Calculated properties

BaMoPO6 (P312) was studied in HSE06 (remark: not the ground state), where its electron effective mass equals 1.07 m_e.
MgSc2Pd3 (P4/mmm) (at 5 GPa) was studied in HSE06, where its lowest optical phonon at the zone centre (negative if imaginary) equals 88.65 cm⁻¹.
Within r2SCAN, ordered CdSe0.6Te0.4 (C2/m) is found to have a volume of 25 Å³/atom.
Within SCAN, MgZn3Te4 (P3m1) (remark: doubtful: it includes the strain energy of another functional's geometry) is found to have a formation energy of -0.6 eV/atom.
Within r2SCAN, TiVC2 (R-3m) (remark: without LO-TO splitting) is found to have a highest zone-center phonon of 752 cm-1.
Within TASK, AgCdPO4 (I-4) (on the lattice of NaCdPO4) is found to have a theoretical smallest direct gap of 3.275 eV.
AlB3As4 (R3m) (at 16 GPa) was studied in HSE06, where its volume equals 14 Å³/atom.
Within HSE06, MgZn2In2Se6 (P1) (+2% biaxial strain in the (100) plane, other dimensions held) is found to have a mean distance to the nearest neighbour of 2.518 Å, a shortest distance from Zn to its first shell of neighbours of 2.407 Å and a longest distance from Zn to its first shell of neighbours of 2.588 Å.
Within LDA, Na2LaBiTeS3 (Pm) is found to have a formation energy of -1.3 eV/atom.
Within PBEsol, Sn6STe5 (P-3m1) (on the lattice of Pb6STe5) is found to have a lowest optical phonon at the zone centre (negative if imaginary) of -64.36 cm⁻¹.
Within evGW0@r2SCAN, Cd3S2Se (Cmc21) is found to have a theoretical smallest direct gap of 2.153 eV.
Within r2SCAN0, ordered CsVTe0.5S0.5Se2 (P1) is found to have a volume of 32 Å³/atom.
ordered In0.2Al0.8As0.2Sb0.8 (R3m) was studied in HSE06, where its theoretical smallest direct gap equals 0.541 eV.
Within r2SCAN, Sc2HfNbGe2 (P-4m2) is found to have a density of states within about 0.2 eV of the Fermi level of 0.695 states/eV per atom.
Fr4BiAsN4 (Fmm2) was studied in r2SCAN, where its density equals 5.616 g/cm³, its mean distance to the nearest neighbour equals 2.384 Å, its lattice constant a equals 10.15 Å, its lattice constant b equals 10.28 Å, its lattice constant c equals 13.97 Å and its mean distance from the N site to its first shell of neighbours equals 1.540 Å.
Within r2SCAN, platinum is found to have a density of states within about 0.4 eV of the Fermi level of 1.502 states/eV per atom.
1T-stannic selenide (+1.5% shear strain between [11-20] and [1-100]) was studied in optB88-vdW, where its theoretical band gap equals 0.2 eV. When unstrained SnSe2 (CdI2 type (C6), P-3m1) is measured, the band gap is 1.0 eV (indirect).
Within HSE06, B7P2Bi3Sb2 (R3m) is found to have a theoretical band gap of 0.7 eV.
Within r2SCAN+D3(BJ)-ATM, CsKAg2ZrS4 (P2) (+1.2% biaxial strain in the (010) plane) is found to have a volume of 28 Å³/atom.
ordered Sc0.25Ga0.25Al0.5N (P3m1) was studied in LDA (remark: doubtful: it includes the strain energy of another functional's geometry), where its formation energy equals -1.4 eV/atom.
AgIn3As2Te2 (P-4m2) was studied in SCAN+rVV10, where its volume equals 30 Å³/atom.
Within r2SCAN, calcium ferrite-type strontium indium oxide (+1.2% uniaxial strain along [001]) is found to have a theoretical band gap of 2.6 eV. Experimentally, unstrained SrIn2O4 (orthorhombic, Pnma) has a band gap of 3.67 eV (powder, diffuse reflectance).
TaNbTi (Imma) (on the lattice of TaNbMn) was studied in MACE-MPA-0 (machine-learned potential) (remark: without LO-TO splitting), where its highest zone-center phonon equals 428 cm-1.
ScBiS3 (P21/m) was studied in r2SCAN, where its formation energy equals -1.3 eV/atom.
YMnFeGe2 (I-4m2) was studied in HSE06, where its theoretical band gap equals 0.0 eV.
Within PBEsol, BaPtSb (P-6m2) is found to have a volume of 29 Å³/atom.
Within PBEsol, La2IrCuC (P4/mmm) is found to have a density of states within about 0.2 eV of the Fermi level of 0.475 states/eV per atom, a shear modulus (Hill average) of 43.59 GPa, a Young's modulus (Hill average) of 114.9 GPa, an elastic constant C11 of 177.9 GPa, an elastic constant C12 of 39.35 GPa and an elastic constant C13 of 43.39 GPa.
Within HISS, FeIr2Rh (I-4m2) is found to have a magnetic moment of 1.0 μB/atom.
Pt4AlGe3 (Pm) was studied in r2SCAN, where its bulk modulus equals 166 GPa.
Ti4ZnInO2 (P-6m2) (-2.4% biaxial strain in the (10-10) plane) was studied in PET-OMAD-S (machine-learned potential), where its energy relative to the unstrained cell equals 12.14 meV/atom and its mean in-plane stress, positive in tension equals -5.975 GPa.
Within HSE06, CsIn2ClBr2 (I4/mmm) is found to have an elastic constant C44 of -1.23 GPa.
Within r2SCAN, Ni3In2Se2 (R-3m) (-1.5% biaxial strain in the (11-20) plane) is found to have a strain normal to the (11-20) plane of 1.482 %.